## Al1 Hf2 O1 (P6$_3$/mmc)
SCAN results
DOS near E$_F$ (about ±0.2 eV): 0.486 states/eV per atom

## Cl6 Pt1 S2 (P-1)
HSE06+D3(BJ) results
computed E$_{gap}$: 3.15 eV

## La2MgZnN (P4/mmm), at 3 GPa
DFT (r2SCAN) results
remark: without LO-TO splitting
highest Γ-point phonon frequency: 564 cm-1

## Tl3NbSe4 (I-43m)
DFT-PBEsol results
formation energy from the elements: -0.51 eV/atom

## ScInGa2N4 (P2/m), +3% uniaxial strain along [001]
DFT (r2SCAN) results
mean atomic volume: 10.9 Å³ per atom

## C2 Cu1 N2 O2 (P-1)
rVV10 results
remark: not the ground state
largest atomic spin magnetic moment: 0.588 μB

## Hf1 Ru3 Zr2 (P4/mmm), uniaxial strain ∥ [001]: -3%
hybrid DFT (HSE06) results
remark: without LO-TO splitting
highest Γ-point phonon frequency: 297 cm-1

## zinc-blende ZnO, +2.4% [001] uniaxial strain, lateral dimensions fixed
DFT (LDA) results
strain energy: 2.642 meV atom⁻¹
applied uniaxial stress (σ > 0 for tension): 4.458 GPa

## Br1 Cs1 I2 K2 (Immm)
HSE12 results
computed minimum direct band gap: 5.036 eV

## Ir1 P1 Zr1 (F-43m)
PET-OMAD-S (machine-learned potential) results
modulus of rigidity (Hill average): 51.30 GPa
E$_{Hill}$: 142.6 GPa
C11: 269.0 GPa
C12: 190.1 GPa
C44: 61.16 GPa
Poisson's ratio (Voigt–Reuss–Hill average): 0.390

## Al2 Ga3 N3 P2 (R3m)
PET-OMat-S (machine-learned potential) results
remark: without LO-TO splitting
highest Γ-point phonon frequency: 691 cm-1

## Cs2BiOF5 (I4mm)
SevenNet-0 (machine-learned potential) results
remark: without LO-TO splitting
highest Γ-point phonon frequency: 613 cm-1

## Au1 In1 Sc2 (P4/mmm), P = 2 GPa
DFT (LDA) results
remark: doubtful
average Fermi velocity: 3.245 10⁵ m/s

## Al2 Cu1 Ni1 (I-4m2)
hybrid DFT (HSE06) results
lowest ω$_{opt}$(Γ) (< 0 if imaginary): 164.5 cm-1

## WC-type MoP
DFT (LDA) results
mean atomic volume: 14.0 Å³ per atom
experiment: volume 14.35 Å³/atom (diffraction)

## MnCr2Se4 (P-1)
DFT-PBEsol results
formation energy from the elements: -0.46 eV/atom

## wolframite-type InVO$_4$ (P2/c), biaxial ε$_∥$ = -1.5%, (001) plane
DD-RSH-CAM results
computed E$_{gap}$: 3.94 eV

## Ca1 K1 Sb1 (P6$_3$/mmc)
DFT-PBEsol results
elastic Debye temperature θ$_D$: 249.7 K

## Ag8 Co1 Cu1 (Cmmm)
PET-OMat-S (machine-learned potential) results
remark: not the ground state
formation energy from the elements: 0.14 eV/atom

## AgIn5S4Se4 (P-42m)
DD-r2SCANH results
computed E$_{gap}$: 1.50 eV

## InAl2PAs2 (Immm)
r2SCAN+SOC results
DOS near E$_F$ (about ±0.2 eV): 0.345 states/eV per atom

## N1 Zn1 (F-43m)
RPA@r2SCAN results
formation energy from the elements: 0.72 eV/atom

## Mg2 P2 Zn1 (P3m1)
DFT (r2SCAN) results
D$_{calc}$: 3.194 g cm⁻³
average nearest-neighbor distance ⟨d$_{NN}$⟩: 2.518 Å
a: 4.014 Å
c: 6.555 Å
⟨d$_{NN}$⟩ (P site, 7-fold coordination): 2.625 Å

## Al3 As2 P1 (P3m1), biaxial ε$_∥$ = +1.6%, (0001) plane
hybrid DFT (HSE06) results
computed minimum direct band gap: 2.758 eV

## H1 I3 Rb4 (Cmmm)
RS-DDH results
computed E$_{gap}$: 5.73 eV

## AlGaN2 (Pmc21)
DFT (r2SCAN) results
mean atomic volume: 10.9 Å³ per atom

## Li2 Na1 S4 Ta1 (P-42m)
r2SCAN+D3(BJ) results
lowest ω$_{opt}$(Γ) (< 0 if imaginary): 59.18 cm-1
one-third of the trace of the high-frequency dielectric tensor: 2.705
n$_{avg}$ (long-wavelength limit, mean over directions): 1.645
birefringence (n$_e$ − n$_o$): -0.094

## In2 Pd1 (Fm-3m)
TM results
formation energy from the elements: -0.38 eV/atom

## Au4 Ca1 Pd1 (F-43m)
HISS results
DOS near E$_F$ (about ±0.2 eV): 0.175 states/eV per atom

## CaGa2O4 (Fd-3m)
GFN1-xTB (tight binding) results
incompressibility: 113 GPa

## Ba2 Pd1 Rh1 (R3m), uniaxial strain ∥ [1-100]: +2.25%
DFT-PBEsol results
mean atomic volume: 35.9 Å³ per atom

## TaIrSi (F-43m), -2.25% biaxial strain in the (001) plane, other dimensions held
DD-r2SCANH results
computed minimum direct band gap: 1.881 eV